First-principles data

NiAuSn8 in No. 21, biaxial ε∥ = +1%, (001) plane
functional: SevenNet-l3i5 (machine-learned potential)
mean atomic volume: 25.0 A^3/atom

hexagonal cadmium sulphide, biaxial ε∥ = -1.6%, (0001) plane
functional: Stillinger-Weber (force field)
strain energy Es: 5.645 meV per atom
mean in-plane stress σ∥ (positive = tensile): -2.331 GPa

GeSn5N8 in No. 166
functional: PET-OMat-S (machine-learned potential)
incompressibility: 161 GPa

rutile-type tungsten dioxide
functional: DFT (r2SCAN)
density of states within about 0.2 eV of the Fermi energy: 0.270 states/eV per atom

PtAgCu4 in No. 8
functional: DFT (PBE)
average Pt-site bond length (12 nearest neighbors): 2.702 Å

Ga3AlP3Sb in P3m1
functional: DFT (LDA)
remark: without LO-TO splitting
highest-frequency Γ mode without LO–TO splitting: 453 cm-1

Mo2S3Se in No. 156, +1% uniaxial strain parallel to [11-20]
functional: PBE+D3(BJ)
calculated energy gap: 0.69 eV
lab value: Mo2S3Se (alloy, P63/mmc): optical gap = 1.79 eV (1 layer, photoluminescence)

BeZnSe2 in No. 156, under +3% shear between [0001] and [11-20]
functional: DFT (PBE)
mean nearest-neighbour distance: 2.305 Å
shortest center-to-vertex distance in the Se coordination polyhedron: 2.240 Å
longest Se–neighbour distance in the first coordination sphere: 2.467 Å

Sn3Ge4S7 in C2/m
functional: optB86b-vdW
remark: doubtful: it includes the strain energy of another functional's geometry
formation energy per atom: -0.47 eV/atom

Rb3Bi in No. 225, at p = 2 GPa
functional: DFT (PBEsol)
electron effective mass m*: 0.09 m_e

HFeSe2 in Pnnm, +2% biaxial strain in the (001) plane, other dimensions held
functional: DFT (PBE)
mean nearest-neighbour distance: 1.905 Å
shortest center-to-vertex distance in the Fe coordination polyhedron: 2.429 Å
longest Fe–neighbour distance in the first coordination sphere: 2.493 Å

RbLaS2 in R-3m, +2% biaxial strain in the (0001) plane, other dimensions held
functional: HSE06@PBE
calculated direct gap Eg,dir: 3.919 eV

hexagonal diamond silicon
functional: GFN1-xTB (tight binding)
shear modulus (VRH average): 44.79 GPa
Young's modulus (Voigt–Reuss–Hill average): 113.9 GPa
elastic stiffness constant C11: 150.7 GPa
elastic stiffness constant C12: 53.47 GPa
elastic stiffness constant C13: 41.73 GPa
elastic stiffness constant C33: 171.1 GPa
lab value: Si (Fd-3m): shear modulus = 65.97 GPa (298 K, quasi-isotropic), Young's modulus = 162 GPa

ScZn2Ge in P4/mmm
functional: DFT (PBE)
mean atomic volume: 16.8 A^3/atom

β-pyrochlore RbOs2O6, biaxial ε∥ = +2%, (001) plane
functional: DFT (PBEsol)
mean atomic volume: 14.7 A^3/atom
lab value: unstrained RbOs2O6 (Fd-3m): volume = 14.37 Å³/atom (300 K, diffraction)

YScSb4 in No. 38, at p = 1 GPa
functional: DFT (PBE)
density of states within about 0.2 eV of the Fermi energy: 0.540 states/eV per atom

Hf4S3SeTe4 in P3m1
functional: DFT (LDA)
calculated energy gap: 0.00 eV

Ru2AsTe in No. 25
functional: DFT (PBEsol)
mean atomic volume: 18.1 A^3/atom

Cr3Si-type Mo3Pt, -1.6% uniaxial strain parallel to [111]
functional: EAM (force field)
strain energy Es: 3.059 meV per atom
axial stress under uniaxial loading (tensile positive): -3.771 GPa

InSbPAs in No. 25
functional: DFT (PBEsol)
formation energy per atom: 0.00 eV/atom

indium(III) telluride (In2Te3), 2D form
functional: DFT (LDA)
density of states within about 0.2 eV of the Fermi energy: 0.408 states/eV per atom

ScAlN2 in No. 156, in the unit cell of AlGaN2
functional: DFT (r2SCAN)
wavenumber of the lowest-lying optical phonon at the Brillouin zone centre (negative if imaginary): 186.0 cm-1
average high-frequency dielectric constant: 5.387
isotropically averaged refractive index n(λ → ∞): 2.321
optical birefringence (extraordinary minus ordinary): -0.039

AuInCl4 in No. 12
functional: PBEsol+D3
formation energy per atom: -0.93 eV/atom

rock salt silver chloride, at p = 4 GPa
functional: PET-OMat-S (machine-learned potential)
mean atomic volume: 20.3 A^3/atom
lab value: AgCl (Fm-3m) at ambient pressure: volume = 21.33 Å³/atom (diffraction)